Simulation summary

DFT-PBEsol run on Al4 Ir5 Zn1 [P4/mmm], Si_{Al} center (8-fold site), 1 of 16 replaced finished: N(E) within ~0.4 eV of EF = 0.217 states/eV per atom
DFT-r2SCAN run on Sc4Mn4Pb3Si [I4mm] finished: bulk modulus B0 = 78 GPa
BLYP run on C3 Nb1 Ta2 Ti1 [R3m], Ti_{Ta}[0] center (site 1 of 2), 28-atom supercell finished: N(E) within ~0.4 eV of EF = 0.522 states/eV per atom
DFT-PBEsol run on Ag1 Co1 Cu2 [R3m], (112̄0)-oriented surface, film 3.9 angstroms in thickness finished: E_vac − EF = 4.47 eV
DFT (LDA) run on In2 N4 Sc1 Y1 [P4mm], (110)-oriented surface, film 7.0 angstroms in thickness finished: electron affinity = 3.57 eV
r2SCAN+SOC run on P3 Y2 Zr1 [I4/mmm], (100)-oriented surface, film 3.9 angstroms in thickness (remark: doubtful: it includes the strain energy of another functional's geometry) finished: specific surface energy = 1.38 J/m^2
MS1 run on Zr4RuRh [P4/mmm] finished: N(E) within ~0.4 eV of EF = 0.839 states/eV per atom
mBEEF run on Ni1 Rh1 [I4₁/amd] finished: Fermi velocity averaged over the Fermi surface = 2.749 10⁵ m/s
r2SCAN+D3(BJ) run on ordered In₀.₁₂₅Ga₀.₈₇₅ [I4/mmm] (remark: doubtful: the cell and its end members may not have kept one structure) finished: ΔE_mix vs. I4/mmm In and I4/mmm Ga = 30.90 meV atom⁻¹
DFT-HSE06 run on Ag1 Au2 Rh1 Sc4 [R3̄m], (112̄0)-oriented surface, film 7.1 angstroms in thickness finished: E_vac − EF = 3.59 eV
DFT-r2SCAN run on Ta1 Ti2 Zn6 [P6/mmm], V_{Ti}[0] center, 27-atom supercell finished: N(E) within ~0.4 eV of EF = 0.603 states/eV per atom
DFT-HSE06 run on Au8Zn2Sn [C2/m], (100) surface, 14.1 Å film finished: N(E) within ~0.2 eV of EF = 0.241 states/eV per atom
DFT-PBEsol run on La5 Pt2 [C2/c], (001)-oriented surface, film 7.2 angstroms in thickness finished: theoretical bandgap = 0.00 eV
r2SCAN+D4 run on As1 P1 [P2₁/m], freestanding sheet, 3-layer finished: electron affinity = 4.37 eV
DFT-PBEsol run on Au6 Mg1 Pd1 [I4/mmm], (100)-oriented surface, film 10.0 angstroms in thickness finished: specific surface energy = 1.32 J/m^2
HSE06+D3 run on AlIn2GaSe2S2 [Cm] (remark: doubtful: it relaxed to a cell whose proportions differ from the given one's by over 8%) finished: formation energy referenced to the Cm phases of In₃GaSe₂S₂ and Al₃GaSe₂S₂ = -6.840 meV atom⁻¹
DFT-HSE06 run on Au1 Ir2 Mg3 Y3 [P6̄2m], (101̄0)-oriented surface, film 19.1 angstroms in thickness finished: theoretical bandgap = 0.00 eV
BLYP run on Ag2 Ba2 S2 Se1 [C2/m], (001)-oriented surface, film 17.8 angstroms in thickness finished: electron affinity = 2.92 eV
DFT (LDA) run on In1 Ni3 [P6₃/mmc], Ag_{Ni} center, dopant: Ag, 5.56% finished: N(E) within ~0.4 eV of EF = 1.300 states/eV per atom, largest on-site spin moment = 0.003 μ_B
SCAN run on Mg1 Te1 [Imm2], Bi_{Te} center, doped at 1 in 16, biaxially strained by +0.5% in the (110) plane finished: total magnetic moment per cell = 1 μ_B, largest on-site spin moment = 0.384 μ_B
DFT-r2SCAN run on Si5C2Sn3 [Cm] finished: N(E) within ~0.4 eV of EF = 0.215 states/eV per atom
SevenNet-l3i5 (machine-learned potential) run on B2 Ir1 Ni3 [C2/m] (remark: doubtful: it relaxed to a cell whose proportions differ from the given one's by over 8%) finished: frequency of the lowest Γ-point optical mode (negative values denote imaginary frequencies) = 55.91 1/cm
DFT-PBEsol run on NaTbS2 [R-3m] finished: cell parameter a = 3.953 Å, c = 19.71 Å, crystal density = 4.594 g/cc, average nearest-neighbor distance ⟨dNN⟩ = 2.772 Å, closest atom–atom distance = 2.729 Å [lab value: a = 3.989, c = 19.87 Å (α-NaFeO2 type, X-ray diffraction)]
DFT-HSE06 run on Ir5 Rh4 [Immm], (001)-oriented surface, film 5.7 angstroms in thickness (remark: doubtful: it includes the strain energy of another functional's geometry) finished: specific surface energy = 3.17 J/m^2
DFT-r2SCAN run on L10 MnAl finished: cell parameter a = 2.719 Å, c = 3.623 Å [lab value: a = 2.773, c = 3.608 Å (powder, synchrotron X-ray diffraction)]
DFT-r2SCAN run on Cu1 La2 Si2 Zn1 [P6̄m2] finished: average volume per atom = 22.1 Å3/atom
DFT-r2SCAN run on Ag3 Al2 O6 Sc1 [C2/m] finished: median optical excitation energy = 5.507 eV, formation energy referenced to the R3̄m phases of AgAlO₂ and AgScO₂ = 29.25 meV atom⁻¹
DFT-HSE06 run on BeGaSiN3 [Cc] finished: me* = 0.37 m_0
DFT-PBEsol run on Ac1 Cu1 F6 [R3̄m], (112̄0)-oriented surface, film 10.7 angstroms in thickness finished: net magnetic moment μ = 0.25 μB/atom
DFT-r2SCAN run on Cr2 Hf3 Ir2 Ti1 [I4mm] (remark: doubtful) finished: bulk modulus B0 = 170 GPa
optB88-vdW run on Ca4 Cu1 [Cc], Zn_{Cu} center, 1 of 6 replaced (remark: doubtful: it includes the strain energy of another functional's geometry) finished: energy of substitution = -0.26 eV
DFT-r2SCAN run on As2 In1 P4 Se12 Tl1 [P1] finished: average volume per atom = 27.9 Å3/atom